First-principles data

## alpha-GeTe [R3m, No. 160]
RPBE results
isotropic shear modulus: 17.4 GPa
isotropic Young's modulus: 41.9 GPa
isotropic Poisson's ratio: 0.202
elastic constant C11: 73.6 GPa
elastic constant C12: 16.3 GPa
elastic constant C13: 12.7 GPa
expt.: shear modulus = 20 GPa (resonant ultrasound spectroscopy at room temperature), Young's modulus = 58.5 GPa (rhombohedral, ceramic, 300 K, derived from ultrasonic sound velocities), Poisson's ratio = 0.25 (rhombohedral, ceramic, 300 K, derived from ultrasonic sound velocities)